Relaxed structures from a DFT study of Pt on C's site in Si2CN4 (Aea2)

They can include metastable forms and reference structures, such as a clean host or a free molecule. Learned potentials proposed many of the starting structures, and made any amorphous part.

A periodic cell (C11N48PtSi24), relaxed in r2SCAN with forces of up to 0.22 eV/Å left:
84
Lattice="10.9346 0 0 5.4673 -6.963 -7.2743 5.4673 6.963 -7.2743" pbc="T T T"
C 16.401 -0.001 -14.355
Pt 10.935 0.001 -13.959
N 19.232 -1.333 -11.985
N 13.574 1.335 -11.992
C 19.104 -0.134 -11.93
C 13.698 0.136 -11.934
N 13.838 -1.06 -11.817
N 18.959 1.061 -11.814
Si 10.457 -2.846 -9.76
Si 11.415 2.843 -9.76
Si 13.177 -4.186 -9.717
Si 7.67 -4.1 -9.663
Si 15.819 -2.741 -9.715
Si 16.983 2.751 -9.712
Si 14.197 4.101 -9.664
Si 8.697 4.187 -9.716
N 10.848 -1.206 -9.623
C 10.938 -0.002 -9.646
N 11.027 1.202 -9.622
N 15.902 -1.089 -9.398
C 16.4 0.006 -9.429
N 16.898 1.101 -9.385
N 11.662 -3.808 -8.964
N 8.953 -3.157 -8.969
N 12.919 3.155 -8.967
N 10.209 3.802 -8.964
N 17.14 -3.527 -8.95
N 14.379 -3.25 -8.933
N 7.487 3.264 -8.932
N 15.664 3.54 -8.944
Si 11.485 -4.177 -7.285
Si 6.05 -3.692 -7.265
Si 14.124 -2.847 -7.284
Si 8.87 -2.702 -7.31
Si 13.002 2.699 -7.308
Si 7.744 2.845 -7.287
Si 15.82 3.693 -7.258
Si 10.386 4.173 -7.286
N 8.665 -1.049 -7.153
C 13.321 -0.15 -7.162
C 8.549 0.145 -7.17
N 13.205 1.044 -7.167
N 13.379 -1.352 -7.108
N 8.488 1.347 -7.138
N 10.914 5.757 -7.058
N 10.953 -5.759 -7.047
N 5.684 -5.278 -6.828
N 5.253 5.278 -6.812
N 13.034 -3.962 -6.535
N 7.558 -3.456 -6.508
N 10.329 -3.144 -6.518
N 15.684 -2.84 -6.534
N 6.186 2.834 -6.532
N 11.541 3.141 -6.518
N 14.312 3.454 -6.505
N 8.838 3.955 -6.534
Si 7.684 -3.995 -4.88
Si 14.185 3.996 -4.878
Si 13.155 -4.271 -4.848
Si 10.462 -2.817 -4.828
Si 4.868 -2.734 -4.823
Si 6.067 2.729 -4.82
Si 11.407 2.816 -4.826
Si 8.713 4.273 -4.849
C 10.931 0.001 -4.559
N 10.917 -1.208 -4.531
N 10.944 1.21 -4.526
N 5.067 -1.133 -4.352
C 5.47 -0.001 -4.387
N 5.873 1.131 -4.334
N 11.63 -3.876 -4.112
N 6.149 -3.678 -4.141
N 3.392 -3.237 -4.1
N 8.919 -3.093 -4.083
N 12.95 3.092 -4.083
N 7.542 3.239 -4.1
N 4.784 3.676 -4.142
N 10.24 3.882 -4.116
N 2.882 -1.132 -2.244
C 2.661 0.049 -2.152
C 8.276 -0.047 -2.153
N 8.074 1.137 -2.248
N 8.482 -1.231 -2.009
N 2.436 1.23 -2.01

A periodic cell (C11N48PtSi24, charge +2), relaxed in r2SCAN with forces of up to 0.26 eV/Å left:
84
Lattice="10.9346 0 0 5.4673 -6.963 -7.2743 5.4673 6.963 -7.2743" pbc="T T T"
C 16.412 -0.013 -14.313
N 13.493 1.19 -11.992
C 13.653 -0.002 -11.917
N 19.02 1.145 -11.859
N 19.198 -1.262 -11.776
N 13.802 -1.193 -11.803
C 19.111 -0.057 -11.848
Si 13.151 -4.179 -9.686
Si 7.639 -4.149 -9.682
Si 10.42 -2.858 -9.693
Si 15.789 -2.711 -9.739
Si 11.471 2.764 -9.691
Si 16.987 2.816 -9.71
Si 8.79 4.117 -9.705
Si 14.185 4.12 -9.69
N 10.674 -1.227 -9.378
N 16.029 -1.091 -9.411
C 10.909 -0.045 -9.436
C 16.423 0.047 -9.426
N 11.133 1.139 -9.431
N 16.818 1.18 -9.363
N 11.642 -3.803 -8.94
N 17.124 -3.53 -8.95
N 8.926 -3.332 -8.931
N 14.356 -3.19 -8.934
N 12.972 3.159 -8.937
N 7.505 3.325 -8.918
N 10.261 3.744 -8.932
N 15.688 3.654 -8.943
N 16.226 -5.252 -7.83
Si 11.474 -4.171 -7.265
Si 5.991 -3.745 -7.259
Si 8.78 -2.815 -7.284
Si 14.125 -2.779 -7.271
Si 7.716 2.825 -7.272
Si 13.123 2.799 -7.26
Si 15.854 3.93 -7.27
Si 10.424 4.136 -7.257
N 5.6 5.543 -7.31
N 8.35 -1.192 -7.174
C 8.259 0.011 -7.16
N 13.584 -1.205 -7.065
C 13.586 0.001 -7.052
N 8.164 1.213 -7.112
N 11.041 -5.775 -6.996
N 13.582 1.204 -6.976
N 10.83 5.751 -7.03
N 13.002 -3.841 -6.519
N 7.496 -3.701 -6.508
N 10.267 -3.173 -6.513
N 15.678 -2.953 -6.475
N 6.176 3.08 -6.495
N 11.618 3.145 -6.502
N 8.89 3.82 -6.516
N 14.349 3.778 -6.503
Si 13.148 -4.199 -4.849
Si 7.661 -4.14 -4.843
Si 4.934 -2.778 -4.772
Si 10.41 -2.833 -4.833
Si 6.027 2.788 -4.799
Si 11.446 2.779 -4.835
Si 14.195 4.109 -4.816
Si 8.733 4.161 -4.843
C 10.893 -0.017 -4.569
N 10.803 -1.219 -4.517
C 5.49 -0.007 -4.471
N 5.632 1.186 -4.48
N 10.984 1.187 -4.535
N 5.337 -1.199 -4.377
N 6.138 -3.82 -4.099
N 11.63 -3.823 -4.105
N 3.416 -3.204 -4.088
N 8.883 -3.187 -4.091
N 13.004 3.054 -4.088
N 7.544 3.162 -4.088
N 4.799 3.785 -4.103
N 10.265 3.82 -4.107
N 3.136 -1.093 -2.312
C 2.675 -0.013 -2.186
C 8.235 -0.031 -2.157
N 8.027 1.153 -2.166
N 8.467 -1.214 -2.074
N 2.055 1.063 -1.927
Pt 0.591 0.119 -0.664

A periodic cell (C11N48PtSi24, charge -2), relaxed in r2SCAN with forces of up to 0.57 eV/Å left:
84
Lattice="10.9346 0 0 5.4673 -6.963 -7.2743 5.4673 6.963 -7.2743" pbc="T T T"
C 16.384 0 -14.339
Pt 20.995 0.058 -13.446
C 19.472 0.121 -12.184
N 19.563 -1.147 -11.884
C 13.691 0.033 -11.868
N 13.955 -1.14 -11.845
N 18.719 1.075 -11.766
N 13.471 1.216 -11.803
Si 7.677 -4.11 -9.718
Si 13.173 -4.114 -9.703
Si 10.428 -2.853 -9.726
Si 15.891 -2.779 -9.703
Si 11.463 2.82 -9.711
Si 16.905 2.859 -9.685
Si 8.711 4.129 -9.712
Si 14.205 4.17 -9.673
N 10.823 -1.214 -9.507
N 16.233 -1.14 -9.483
C 10.954 -0.015 -9.53
C 16.35 0.058 -9.483
N 11.099 1.183 -9.477
N 16.435 1.258 -9.404
N 17.136 -3.688 -8.956
N 12.976 3.181 -8.952
N 10.233 3.774 -8.952
N 11.657 -3.778 -8.941
N 8.929 -3.203 -8.944
N 14.373 -3.14 -8.946
N 7.506 3.165 -8.947
N 15.725 3.859 -8.927
N 16.047 -5.598 -7.327
Si 5.932 -4.164 -7.29
Si 11.481 -4.146 -7.272
Si 8.721 -2.86 -7.275
Si 14.193 -2.821 -7.256
Si 7.69 2.759 -7.284
Si 13.145 2.818 -7.275
Si 10.392 4.139 -7.28
Si 15.951 4.137 -7.192
N 11.034 -5.764 -7.058
C 8.295 -0.031 -7.085
C 13.572 -0.026 -7.051
N 8.287 1.175 -7.11
N 8.321 -1.235 -7.001
N 13.67 -1.227 -7
N 13.447 1.171 -7.044
N 10.781 5.766 -7.031
N 6.147 2.902 -6.564
N 7.505 -3.832 -6.531
N 12.997 -3.838 -6.518
N 10.251 -3.179 -6.521
N 15.738 -3.025 -6.531
N 11.619 3.185 -6.535
N 14.374 3.728 -6.529
N 8.873 3.794 -6.533
N 5.683 5.475 -6.455
Si 6.049 2.76 -4.855
Si 8.742 4.183 -4.862
Si 14.261 4.189 -4.869
Si 13.114 -4.251 -4.829
Si 7.653 -4.128 -4.848
Si 4.896 -2.802 -4.841
Si 10.398 -2.8 -4.845
Si 11.49 2.858 -4.849
N 10.723 -1.153 -4.62
C 10.944 0.032 -4.62
N 11.164 1.216 -4.572
C 5.501 -0.027 -4.489
N 5.876 1.115 -4.453
N 5.13 -1.174 -4.444
N 6.146 -3.74 -4.101
N 11.613 -3.744 -4.087
N 3.406 -3.25 -4.097
N 8.881 -3.155 -4.092
N 7.532 3.237 -4.098
N 12.99 3.251 -4.11
N 4.786 3.639 -4.086
N 10.254 3.798 -4.105
N 2.866 -1.198 -2.2
N 8.291 -1.179 -2.16
C 2.706 0 -2.239
C 8.207 0.025 -2.205
N 2.562 1.198 -2.247
N 8.083 1.221 -2.227

A periodic cell (C11N48PtSi24, charge -2, atomic moments summing to 1.7 μB), relaxed in r2SCAN with forces of up to 0.16 eV/Å left:
84
Lattice="10.9346 0 0 5.4673 -6.963 -7.2743 5.4673 6.963 -7.2743" pbc="T T T"
C 16.404 0.001 -14.363
Pt 10.931 -0.002 -13.682
C 18.992 -0.065 -11.787
C 13.813 0.064 -11.789
N 13.781 1.27 -11.764
N 19.029 -1.271 -11.75
N 13.91 -1.141 -11.702
N 18.889 1.14 -11.711
Si 10.468 -2.822 -9.781
Si 11.402 2.821 -9.781
Si 13.165 -4.191 -9.74
Si 7.743 -4.066 -9.749
Si 15.903 -2.837 -9.691
C 10.934 -0.001 -9.659
Si 16.9 2.84 -9.69
Si 14.125 4.068 -9.749
Si 8.706 4.193 -9.741
N 10.977 -1.208 -9.63
N 10.891 1.207 -9.631
N 16.207 -1.19 -9.373
C 16.403 0.002 -9.408
N 16.599 1.194 -9.366
N 11.659 -3.805 -8.973
N 14.389 -3.259 -8.966
N 8.955 -3.068 -8.993
N 12.914 3.068 -8.993
N 7.478 3.267 -8.966
N 10.21 3.802 -8.973
N 17.148 -3.779 -8.946
N 15.654 3.781 -8.945
Si 11.469 -4.164 -7.294
Si 14.191 -2.941 -7.29
Si 8.901 -2.586 -7.34
N 8.937 -0.898 -7.277
N 12.917 0.893 -7.291
Si 12.966 2.583 -7.34
Si 7.681 2.946 -7.291
Si 10.401 4.165 -7.295
Si 6.172 -3.95 -7.22
C 13.324 -0.23 -7.162
C 8.546 0.232 -7.163
Si 15.695 3.943 -7.219
N 10.944 -5.757 -7.059
N 10.929 5.758 -7.067
N 13.679 -1.367 -6.986
N 8.209 1.376 -7.002
N 15.716 -3.132 -6.563
N 6.155 3.129 -6.563
N 13.01 -3.962 -6.537
N 7.587 -3.235 -6.535
N 10.337 -3.121 -6.538
N 11.533 3.122 -6.537
N 14.282 3.224 -6.533
N 8.859 3.969 -6.537
N 6.422 -5.343 -6.282
N 15.44 5.336 -6.281
Si 7.556 -4.231 -5.065
Si 14.315 4.231 -5.066
Si 4.89 -2.806 -4.88
Si 6.046 2.803 -4.88
Si 13.106 -4.22 -4.831
Si 10.355 -2.827 -4.832
Si 11.512 2.827 -4.831
Si 8.762 4.221 -4.83
N 5.1 -1.148 -4.612
C 5.469 -0.001 -4.638
C 10.933 0.001 -4.564
N 5.837 1.145 -4.605
N 10.76 -1.195 -4.535
N 11.105 1.196 -4.53
N 11.59 -3.803 -4.1
N 6.146 -3.689 -4.127
N 3.383 -3.206 -4.127
N 8.836 -3.194 -4.143
N 7.553 3.204 -4.127
N 13.032 3.195 -4.143
N 4.79 3.687 -4.127
N 10.279 3.805 -4.101
N 2.906 -1.128 -2.257
N 8.038 1.132 -2.254
N 8.206 -1.275 -2.155
C 8.133 -0.074 -2.228
C 2.805 0.076 -2.229
N 2.725 1.277 -2.154

A periodic cell (C11N48PtSi24, charge -4), relaxed in r2SCAN with forces of up to 0.11 eV/Å left:
84
Lattice="10.9346 0 0 5.4673 -6.963 -7.2743 5.4673 6.963 -7.2743" pbc="T T T"
C 16.397 -0.014 -14.356
Pt 11.485 -0.127 -13.274
C 13.18 0.002 -12.069
N 13.696 -1.166 -11.774
N 18.861 1.176 -11.769
C 19.083 -0.013 -11.705
N 13.598 1.149 -11.591
N 19.232 -1.199 -11.546
Si 7.728 -4.03 -9.791
Si 10.475 -2.863 -9.767
Si 11.428 2.765 -9.784
Si 14.135 4.021 -9.756
Si 13.172 -4.227 -9.745
Si 15.88 -2.805 -9.72
Si 16.899 2.87 -9.694
Si 8.73 4.19 -9.74
N 11.007 -1.254 -9.607
C 10.967 -0.048 -9.623
N 10.903 1.159 -9.543
N 16.154 -1.154 -9.37
C 16.363 0.034 -9.433
N 16.599 1.22 -9.403
N 11.662 -3.85 -8.966
N 17.146 -3.73 -8.978
N 14.383 -3.277 -8.977
N 8.961 -3.109 -8.978
N 12.926 3.051 -8.976
N 7.488 3.268 -8.974
N 10.226 3.766 -8.984
N 15.677 3.828 -8.941
N 9.092 -0.867 -7.401
Si 11.453 -4.168 -7.287
Si 14.206 -2.958 -7.304
Si 8.866 -2.563 -7.336
Si 13.001 2.625 -7.311
Si 7.682 2.918 -7.298
Si 10.389 4.135 -7.306
Si 6.259 -3.906 -7.233
C 8.604 0.221 -7.239
N 13.01 0.929 -7.18
Si 15.741 4.032 -7.197
C 13.403 -0.206 -7.138
N 10.905 5.745 -7.11
N 10.978 -5.773 -7.017
N 13.757 -1.352 -7.036
N 8.163 1.322 -7.036
N 15.7 -3.239 -6.565
N 6.158 3.084 -6.574
N 8.868 3.91 -6.553
N 12.988 -3.92 -6.537
N 10.306 -3.14 -6.54
N 7.503 -2.97 -6.475
N 11.539 3.126 -6.543
N 14.302 3.324 -6.538
N 6.779 -5.28 -6.447
N 15.575 5.367 -6.189
Si 7.548 -4.367 -5.093
Si 14.45 4.359 -5.087
Si 4.915 -2.864 -4.897
Si 6.058 2.765 -4.884
Si 13.101 -4.175 -4.836
Si 10.333 -2.823 -4.84
Si 11.504 2.888 -4.832
Si 8.681 4.281 -4.844
N 5.126 -1.196 -4.673
C 5.47 -0.045 -4.67
N 10.703 -1.158 -4.591
C 10.909 0.037 -4.589
N 5.802 1.11 -4.605
N 11.112 1.228 -4.529
N 13.02 3.285 -4.168
N 6.134 -3.745 -4.125
N 11.603 -3.744 -4.098
N 8.859 -3.254 -4.135
N 3.387 -3.185 -4.133
N 7.578 3.094 -4.138
N 4.809 3.631 -4.1
N 10.246 3.852 -4.127
C 2.808 0.078 -2.283
N 2.675 1.272 -2.318
N 8.185 -1.31 -2.207
N 2.964 -1.125 -2.222
C 8.128 -0.107 -2.216
N 8.051 1.101 -2.168

A periodic cell (C11N48PtSi24, charge -1, atomic moments summing to 0.8 μB), relaxed in r2SCAN with forces of up to 0.29 eV/Å left:
84
Lattice="10.9346 0 0 5.4673 -6.963 -7.2743 5.4673 6.963 -7.2743" pbc="T T T"
C 16.37 0.005 -14.335
Pt 10.117 0.008 -13.427
C 19.452 0.141 -12.193
N 19.663 -1.135 -12.133
N 13.904 -1.142 -11.857
C 13.677 0.04 -11.879
N 13.469 1.226 -11.826
N 18.687 1.044 -11.739
Si 7.681 -4.111 -9.71
Si 13.183 -4.124 -9.697
Si 10.439 -2.852 -9.728
Si 15.889 -2.783 -9.706
Si 11.451 2.829 -9.723
Si 16.914 2.84 -9.697
Si 8.705 4.128 -9.714
Si 14.2 4.16 -9.677
C 10.934 -0.006 -9.558
N 10.795 -1.205 -9.543
N 16.257 -1.156 -9.486
C 16.371 0.042 -9.481
N 11.072 1.192 -9.51
N 16.461 1.241 -9.401
N 12.966 3.173 -8.963
N 10.227 3.784 -8.955
N 11.668 -3.775 -8.939
N 17.129 -3.703 -8.943
N 8.935 -3.199 -8.947
N 14.383 -3.147 -8.938
N 7.501 3.163 -8.946
N 15.715 3.81 -8.93
Si 11.493 -4.153 -7.269
Si 5.965 -4.023 -7.259
Si 8.765 -2.833 -7.277
Si 14.181 -2.816 -7.255
Si 7.708 2.76 -7.287
Si 13.103 2.783 -7.293
Si 10.383 4.149 -7.283
Si 15.917 4.01 -7.214
N 11.022 -5.76 -7.052
C 13.486 -0.061 -7.069
C 8.332 -0.013 -7.09
N 13.371 1.135 -7.072
N 8.328 1.192 -7.114
N 16.148 -5.474 -6.96
N 13.563 -1.263 -7.007
N 8.353 -1.216 -7.009
N 10.767 5.771 -7.022
N 5.61 5.463 -6.672
N 13.025 -3.882 -6.519
N 7.527 -3.776 -6.533
N 10.283 -3.162 -6.521
N 15.745 -2.924 -6.533
N 6.162 2.887 -6.545
N 11.604 3.189 -6.531
N 14.369 3.632 -6.531
N 8.865 3.808 -6.531
Si 7.661 -4.111 -4.851
Si 14.262 4.145 -4.896
Si 8.738 4.186 -4.859
Si 13.111 -4.261 -4.827
Si 4.891 -2.783 -4.826
Si 10.407 -2.789 -4.841
Si 6.056 2.737 -4.834
Si 11.485 2.866 -4.845
N 10.731 -1.144 -4.602
C 10.961 0.04 -4.604
N 11.191 1.224 -4.552
N 5.098 -1.168 -4.381
C 5.481 -0.026 -4.434
N 5.864 1.114 -4.403
N 11.617 -3.751 -4.092
N 6.155 -3.717 -4.109
N 3.41 -3.278 -4.097
N 8.888 -3.149 -4.092
N 7.538 3.224 -4.093
N 12.982 3.294 -4.094
N 4.793 3.657 -4.101
N 10.247 3.802 -4.104
C 2.692 -0.002 -2.256
N 2.551 1.199 -2.254
N 2.838 -1.2 -2.223
C 8.227 0.018 -2.187
N 8.125 1.218 -2.192
N 8.313 -1.185 -2.138

A periodic cell (C11N48PtSi24, charge +1, atomic moments summing to 0.8 μB), relaxed in r2SCAN with forces of up to 0.37 eV/Å left:
84
Lattice="10.9346 0 0 5.4673 -6.963 -7.2743 5.4673 6.963 -7.2743" pbc="T T T"
C 16.409 -0.015 -14.322
N 13.515 1.19 -11.959
C 19.112 -0.052 -11.853
C 13.659 -0.005 -11.912
N 19.016 1.151 -11.864
N 19.199 -1.256 -11.777
N 13.801 -1.199 -11.815
Si 13.151 -4.169 -9.691
Si 7.623 -4.133 -9.682
Si 10.414 -2.858 -9.699
Si 15.802 -2.705 -9.728
Si 11.481 2.772 -9.695
Si 16.973 2.84 -9.697
Si 8.79 4.127 -9.708
Si 14.203 4.129 -9.681
N 10.67 -1.221 -9.395
N 15.984 -1.064 -9.444
C 10.913 -0.041 -9.445
C 16.393 0.068 -9.442
N 11.143 1.142 -9.434
N 16.8 1.199 -9.372
N 17.127 -3.511 -8.952
N 11.639 -3.795 -8.942
N 8.925 -3.322 -8.936
N 14.348 -3.178 -8.941
N 12.984 3.156 -8.94
N 7.513 3.318 -8.922
N 10.266 3.746 -8.937
N 15.71 3.72 -8.934
N 16.163 -5.363 -7.766
Si 11.47 -4.166 -7.27
Si 5.97 -3.863 -7.281
Si 8.758 -2.83 -7.284
Si 14.141 -2.79 -7.272
Si 7.706 2.814 -7.275
Si 13.142 2.806 -7.261
Si 15.889 4.024 -7.251
Si 10.424 4.128 -7.261
N 8.345 -1.202 -7.152
C 8.266 0.002 -7.16
N 8.191 1.206 -7.13
N 11.043 -5.777 -7.006
N 13.606 -1.208 -7.049
C 13.598 -0.002 -7.045
N 13.58 1.202 -6.976
N 5.597 5.603 -6.992
N 10.824 5.748 -7.039
N 12.993 -3.834 -6.52
N 7.49 -3.736 -6.517
N 10.256 -3.18 -6.517
N 15.688 -2.992 -6.488
N 6.166 3.042 -6.515
N 11.627 3.148 -6.509
N 8.893 3.809 -6.518
N 14.36 3.783 -6.509
Si 13.146 -4.19 -4.848
Si 7.667 -4.144 -4.849
Si 4.939 -2.793 -4.793
Si 10.406 -2.831 -4.839
Si 6.022 2.778 -4.822
Si 11.449 2.792 -4.838
Si 14.198 4.113 -4.828
Si 8.73 4.153 -4.845
C 10.89 -0.01 -4.588
N 10.987 1.193 -4.557
N 10.794 -1.211 -4.545
C 5.489 -0.018 -4.479
N 5.62 1.177 -4.479
N 5.346 -1.213 -4.393
N 6.144 -3.825 -4.103
N 11.63 -3.808 -4.102
N 3.42 -3.203 -4.093
N 8.885 -3.183 -4.089
N 13.003 3.066 -4.094
N 7.536 3.157 -4.096
N 4.798 3.777 -4.108
N 10.264 3.824 -4.106
N 3.132 -1.094 -2.311
C 2.684 -0.001 -2.198
C 8.213 -0.024 -2.168
N 7.996 1.159 -2.18
N 8.426 -1.21 -2.096
N 2.094 1.083 -1.951
Pt 0.665 0.06 -0.621

A periodic cell (C11N48PtSi24, charge +1, atomic moments summing to 2.2 μB), relaxed in r2SCAN with forces of up to 0.19 eV/Å left:
84
Lattice="10.9346 0 0 5.4673 -6.963 -7.2743 5.4673 6.963 -7.2743" pbc="T T T"
C 16.397 -0.005 -14.33
N 13.752 -1.194 -11.852
C 19.115 -0.053 -11.87
C 13.647 0.005 -11.92
N 13.536 1.205 -11.942
N 19.21 -1.257 -11.82
N 19.002 1.147 -11.85
Si 13.154 -4.173 -9.698
Si 7.61 -4.104 -9.679
Si 10.418 -2.85 -9.711
Si 15.809 -2.72 -9.724
Si 11.47 2.784 -9.711
Si 16.972 2.823 -9.711
Si 8.78 4.13 -9.73
Si 14.196 4.124 -9.695
N 15.968 -1.064 -9.478
C 10.913 -0.029 -9.467
C 16.397 0.059 -9.454
N 10.693 -1.213 -9.423
N 11.122 1.159 -9.447
N 16.823 1.184 -9.366
N 11.638 -3.803 -8.956
N 8.919 -3.285 -8.951
N 12.972 3.16 -8.952
N 10.256 3.765 -8.951
N 17.096 -3.564 -8.948
N 14.35 -3.191 -8.944
N 7.501 3.333 -8.933
N 15.698 3.695 -8.948
Si 11.47 -4.16 -7.279
Si 5.992 -3.902 -7.282
Si 8.772 -2.805 -7.294
Si 14.147 -2.8 -7.281
Si 7.707 2.826 -7.289
Si 13.112 2.791 -7.276
Si 15.863 3.984 -7.269
Si 10.413 4.139 -7.27
C 8.287 0.026 -7.167
N 8.211 1.229 -7.152
N 8.371 -1.177 -7.141
N 13.601 -1.224 -7.052
C 13.571 -0.02 -7.059
N 11.033 -5.768 -7.016
N 5.429 -5.544 -7.026
N 13.525 1.183 -7
N 5.416 5.626 -7.007
N 10.806 5.759 -7.044
N 12.997 -3.845 -6.532
N 7.514 -3.705 -6.525
N 10.27 -3.161 -6.526
N 15.697 -2.998 -6.519
N 6.169 3.056 -6.522
N 11.608 3.153 -6.514
N 14.347 3.739 -6.521
N 8.881 3.827 -6.529
Si 13.144 -4.2 -4.86
Si 7.672 -4.132 -4.864
Si 8.722 4.162 -4.851
Si 4.937 -2.798 -4.821
Si 10.412 -2.823 -4.845
Si 6.018 2.779 -4.827
Si 11.441 2.803 -4.838
Si 14.196 4.107 -4.844
C 10.898 -0.002 -4.584
N 10.805 -1.204 -4.543
C 5.478 -0.018 -4.5
N 5.614 1.178 -4.494
N 10.994 1.201 -4.547
N 5.328 -1.211 -4.418
N 6.147 -3.813 -4.117
N 11.628 -3.813 -4.114
N 3.417 -3.203 -4.112
N 8.887 -3.172 -4.102
N 12.995 3.085 -4.093
N 7.536 3.151 -4.104
N 4.794 3.775 -4.118
N 10.254 3.835 -4.113
N 3.094 -1.086 -2.33
C 2.68 0.024 -2.194
C 8.235 -0.023 -2.161
N 8.057 1.168 -2.157
N 8.421 -1.214 -2.102
N 2.135 1.124 -1.927
Pt 0.825 0.007 -0.57

A periodic cell (C11N48PtSi24, charge +2), relaxed in r2SCAN with forces of up to 0.10 eV/Å left:
84
Lattice="10.9346 0 0 5.4673 -6.963 -7.2743 5.4673 6.963 -7.2743" pbc="T T T"
C 16.326 0.051 -14.304
Pt 10.484 -0.154 -13.623
N 19.84 -1.011 -12.393
C 19.209 0.042 -12.088
C 13.635 0.027 -11.865
N 18.746 1.106 -11.859
N 13.503 1.227 -11.879
N 13.74 -1.174 -11.799
Si 16.973 2.73 -9.761
Si 13.136 -4.217 -9.699
Si 7.703 -4.07 -9.732
Si 10.447 -2.807 -9.725
Si 15.835 -2.831 -9.701
Si 11.395 2.852 -9.733
Si 14.186 4.104 -9.69
Si 8.682 4.183 -9.72
N 16.837 1.069 -9.578
N 10.823 -1.176 -9.529
C 16.465 -0.071 -9.48
C 10.905 0.028 -9.539
N 10.971 1.233 -9.513
N 16.123 -1.216 -9.325
N 11.631 -3.792 -8.956
N 17.105 -3.773 -8.959
N 8.921 -3.126 -8.967
N 12.911 3.188 -8.977
N 15.651 3.488 -8.978
N 10.2 3.846 -8.968
N 14.354 -3.261 -8.948
N 7.48 3.215 -8.948
Si 11.435 -4.133 -7.281
Si 6.038 -3.933 -7.273
Si 8.776 -2.76 -7.293
Si 14.152 -2.837 -7.305
Si 7.751 2.771 -7.303
Si 13.006 2.755 -7.324
Si 15.856 3.619 -7.321
Si 10.355 4.209 -7.289
C 13.487 -0.069 -7.102
C 8.344 0.028 -7.1
N 13.271 1.114 -7.122
N 8.402 1.232 -7.137
N 10.942 -5.71 -6.975
N 13.667 -1.257 -7.028
N 8.301 -1.173 -7.011
N 5.421 5.261 -6.975
N 10.779 5.813 -7.007
N 5.408 -5.456 -6.629
N 12.992 -3.87 -6.546
N 7.549 -3.735 -6.539
N 10.284 -3.079 -6.535
N 15.698 -3.043 -6.544
N 6.184 2.818 -6.521
N 11.568 3.229 -6.535
N 14.356 3.535 -6.537
N 8.831 3.872 -6.532
Si 7.67 -4.106 -4.854
Si 13.066 -4.124 -4.867
Si 10.385 -2.721 -4.852
Si 11.468 2.909 -4.852
Si 14.295 4.113 -4.925
Si 4.887 -2.805 -4.835
Si 6.046 2.701 -4.794
Si 8.703 4.182 -4.841
N 10.755 -1.098 -4.565
C 11.003 0.084 -4.574
N 5.135 -1.191 -4.504
C 5.406 -0.023 -4.453
N 11.267 1.264 -4.522
N 5.655 1.147 -4.321
N 6.137 -3.75 -4.133
N 11.586 -3.741 -4.122
N 3.394 -3.268 -4.106
N 8.867 -3.112 -4.108
N 7.547 3.132 -4.1
N 12.966 3.433 -4.101
N 4.828 3.759 -4.136
N 10.229 3.834 -4.107
N 2.804 -1.149 -2.284
C 2.724 0.055 -2.333
N 2.638 1.26 -2.342
C 8.273 -0.061 -2.111
N 7.992 1.109 -2.148
N 8.58 -1.228 -1.989

A periodic cell (C11N48PtSi24, charge +1, atomic moments summing to 2.3 μB), relaxed in r2SCAN with forces of up to 0.23 eV/Å left:
84
Lattice="10.9346 0 0 5.4673 -6.963 -7.2743 5.4673 6.963 -7.2743" pbc="T T T"
C 16.381 0.006 -14.305
Pt 10.283 -0.044 -13.365
N 19.699 -1.116 -12.226
C 19.146 -0.025 -11.957
C 13.667 0.051 -11.872
N 13.519 1.248 -11.9
N 13.81 -1.145 -11.786
N 18.736 1.073 -11.733
Si 13.144 -4.191 -9.696
Si 7.697 -4.109 -9.691
Si 10.439 -2.834 -9.709
Si 15.857 -2.85 -9.679
Si 11.416 2.827 -9.725
Si 16.943 2.759 -9.708
Si 14.174 4.107 -9.677
Si 8.7 4.156 -9.709
C 10.926 -0.003 -9.552
N 10.854 -1.208 -9.534
N 16.703 1.117 -9.453
N 10.982 1.203 -9.538
N 16.208 -1.236 -9.355
C 16.443 -0.057 -9.434
N 12.93 3.141 -8.961
N 15.659 3.601 -8.955
N 10.217 3.809 -8.952
N 11.632 -3.814 -8.94
N 17.103 -3.804 -8.931
N 14.358 -3.24 -8.933
N 8.915 -3.131 -8.947
N 7.49 3.204 -8.941
Si 11.451 -4.168 -7.264
Si 14.159 -2.865 -7.271
Si 8.801 -2.741 -7.273
Si 13.051 2.721 -7.299
Si 7.718 2.846 -7.274
Si 15.835 3.869 -7.296
Si 10.397 4.171 -7.274
Si 6.048 -3.985 -7.239
N 16.253 5.541 -7.155
C 13.497 -0.109 -7.069
C 8.333 0.076 -7.052
N 13.373 1.087 -7.099
N 10.947 -5.752 -6.986
N 13.594 -1.308 -6.984
N 8.433 -1.122 -7.027
N 8.251 1.277 -7.018
N 10.889 5.763 -7.002
N 5.678 -5.557 -6.641
N 13.008 -3.934 -6.516
N 7.555 -3.658 -6.519
N 10.302 -3.116 -6.512
N 15.71 -3.054 -6.538
N 6.174 3.049 -6.516
N 11.576 3.148 -6.519
N 14.338 3.583 -6.525
N 8.863 3.896 -6.523
Si 7.673 -4.085 -4.856
Si 14.247 4.062 -4.888
Si 13.076 -4.177 -4.828
Si 4.894 -2.803 -4.839
Si 10.398 -2.768 -4.827
Si 6.045 2.758 -4.824
Si 11.457 2.852 -4.83
Si 8.722 4.2 -4.83
N 5.117 -1.181 -4.475
N 10.784 -1.154 -4.529
C 5.433 -0.021 -4.532
C 10.992 0.033 -4.544
N 5.741 1.141 -4.518
N 11.216 1.218 -4.492
N 11.589 -3.787 -4.094
N 6.149 -3.738 -4.116
N 3.407 -3.287 -4.096
N 8.873 -3.122 -4.09
N 7.532 3.187 -4.088
N 12.954 3.325 -4.073
N 4.796 3.715 -4.105
N 10.234 3.808 -4.089
N 2.843 -1.174 -2.259
C 2.751 0.028 -2.28
N 2.67 1.234 -2.264
N 8.036 1.138 -2.203
C 8.229 -0.049 -2.143
N 8.43 -1.235 -2.014
